First-principles data

Crystal & Space group & System & Theory & Remark & Result & observed \\
\hline
RbBa$_2$O$_6$At & R-3, no. 148 & - & BEEF-vdW & - & formation energy -1.75 eV/atom & - \\
SnZr$_2$Se$_3$S$_3$ & P1, no. 1 & - & MACE-MPA-0+D3(BJ) (machine-learned potential) & - & shear modulus (Hill average) 18.56 GPa; Young's modulus (Hill average) 47.11 GPa; Poisson's ratio (Hill average) 0.269 & - \\
wurtzite SiC & - & - & optB88-vdW & - & volume 10.7 Å³/atom & volume = 10.34 Å³/atom (diffraction) \\
titanium molybdenum silicide TiMoSi & Ima2, no. 46 & - & r2SCAN & - & density of states within about 0.2 eV of the Fermi level 0.639 states/eV per atom; Drude plasma energy (mean over directions) 2.405 eV; resistivity times mean free path, ρλ (mean over directions) 24.56 10⁻¹⁶ Ω m² & - \\
Cd$_2$OS & P3m1, no. 156 & at 0.5 GPa & SevenNet-l3i5 (machine-learned potential) & without LO-TO splitting & highest zone-center phonon frequency 376 cm-1 & - \\
intermetallic CuAg & I4$_1$/amd, no. 141 & - & HSE06 & - & lowest optical phonon at the zone centre (negative if imaginary) 110.6 cm⁻¹ & - \\
2H-WS2 & P63/mmc & +0.75% uniaxial strain along [11-20] & TASK & - & computed band gap 1.26 eV & unstrained WS2 (2H, P63/mmc): band gap = 1.4 eV (bulk, indirect) \\
intermetallic Au$_3$Zn$_2$Al & Cmmm, no. 65 & at 2.5 GPa & LDA & - & computed band gap 0.00 eV & - \\
Ga5PAs2Sb2 & Imm2 & - & r2SCAN & - & lowest optical phonon at the zone centre (negative if imaginary) 55.63 cm⁻¹; mean lattice thermal conductivity at 300 K 21.38 W/(m K); mean lattice thermal conductivity at 300 K with a single isotope of each element 21.87 W/(m K) & - \\
Au7Sn & Fm-3m & on the lattice of Pt7Sn & WC & - & computed band gap 0.00 eV & - \\
cadmium mercury zinc selenide CdHg$_2$Zn$_2$Se$_5$ & I-4m2, no. 119 & -2% biaxial strain in the (001) plane & r2SCAN+SOC & - & energy relative to the unstrained cell 3.649 meV/atom; mean in-plane stress, positive in tension -1.126 GPa & - \\
magnesium zinc oxide Mg$_2$ZnO$_3$ & I4/mmm, no. 139 & -1.2% uniaxial strain along [110] & r2SCAN & - & volume 9.4 Å³/atom & - \\
A15 Ta3Au & Pm-3n & +0.5% biaxial strain in the (001) plane & PBEsol & - & lowest optical phonon at the zone centre (negative if imaginary) 71.30 cm⁻¹ & - \\
SnFBr & C2/m, no. 12 & at 8 GPa & r2SCAN+rVV10 & - & volume 18.7 Å³/atom & - \\
ordered CdSe$_{0.25}$Te$_{0.75}$ & Pm, no. 6 & - & PBEsol & - & computed band gap 0.42 eV & - \\
MgTiIrTl & F-43m & - & SCAN+rVV10 & - & volume 16.4 Å³/atom & - \\